Calculated properties

ordered BaZr0.5Ti0.5O3 (Pmm2) (at 3 gigapascals) was studied in PBE, where its lattice constant a equals 4.113 Å, its lattice constant b equals 8.129 Å, its lattice constant c equals 4.175 Å, its density equals 6.064 g/cm³ and its mean distance to the nearest neighbour equals 2.142 Å.
Within PBE+D3(BJ), BiAsPI (P3m1) (on the lattice of BiSbPI) is found to have a mean distance to the nearest neighbour of 2.864 Å and a mean distance from the As site to its first shell of neighbours of 2.721 Å.
Within LDA, ordered Sr0.5Ca0.5Br2 (P4/nmm) (remark: doubtful: it includes the strain energy of another functional's geometry) is found to have a formation energy of -2.2 eV/atom.
Al2B2N3P (Amm2) was studied in r2SCAN, where its calculated smallest direct gap equals 0.761 eV.
Within WC, Cu (Fm-3m) is found to have a density of states within about 0.2 eV of the Fermi level of 0.300 states/eV per atom and a mean Fermi velocity of 10.84 10⁵ m/s.
ordered Mg0.5Hg0.5S (R3m) was studied in LDA, where its hole mass (harmonic mean over directions) equals 0.258 m_e, its shear modulus (Hill average) equals 16.89 GPa, its Young's modulus (Hill average) equals 46.38 GPa, its elastic constant C11 equals 92.95 GPa and its elastic constant C12 equals 52.71 GPa.
Within PBEsol, FeO3Sb (R3c) (remark: not the ground state) is found to have a formation energy of -1.2 eV/atom.
Within PBE, Ni3Cu3Sn2 (Pmm2) (at 4 GPa) is found to have a calculated band gap of 0.0 eV.
Nb2O5 (Cmmm) (+1% uniaxial strain along [001]) was studied in r2SCAN, where its volume equals 14 Å³/atom. Experiment gives unstrained Nb2O5 (C2/c) a volume of 11.91 Å³/atom (diffraction).
Within PBEsol, rock-salt SrTe (Fm-3m) is found to have a calculated smallest direct gap of 2.429 eV. Experiment gives it a smallest direct gap of 3.6 eV (optical spectroscopy).
AsBrNi2 (P-4m2) (uniaxial strain ε = +3.6% along [100]) was studied in WC, where its volume equals 18 Å³/atom.
Within PET-OMat-S (machine-learned potential), ordered Hf0.125Zr0.75Ti0.125N (P2/m) is found to have a formation energy of -1.8 eV/atom.